crystal, space group, method, atomic volume [Å^3/atom], measured
Cs2YInH6, Fm-3m, hybrid DFT (HSE06), 22, -
TmIrSn, P6̄2m, DFT (r2SCAN), 20, -
Sr(SCN)₂ (strontium thiocyanate), P4̄m2, DFT (r2SCAN), 21, Sr(SCN)2 (C2/c): volume = 19.12 Å³/atom (diffraction)
Ba₂Sn₂Te₃, P3̄m1, vdW-DF3-opt2, 43, -
Ta₂Ir₃ZnSb₃, Imm2, hybrid DFT (HSE06), 20, -
TiSe₃ (titanium triselenide), Pmmn, DFT (r2SCAN), 23, -
Y₂BeB₃, Pmm2, DFT (r2SCAN), 13, -
BaAsS₃, P2₁/c, r2SCAN+rVV10, 27, -
Cu₃Si₅P₈, P4̄, DFT (r2SCAN), 18, -
FeCuAl₃, P3m1, DFT (r2SCAN), 14, -
LiTl3Bi, I4mm, r2SCAN+rVV10, 27, -
Cs₃Ta(O₂)₄ (cesium tetraperoxotantalate), I4̄2m, r2SCAN+rVV10, 18, -
PSBr, Pbcm, rev-vdW-DF2, 30, -
SrRuPdAs2, I-4m2, DFT (PBEsol), 20, -
Na₂BaSbH, P4/mbm, r2SCAN+rVV10, 27, -
Ac₃Rh₂Au₂, Cmmm, DFT (r2SCAN), 26, -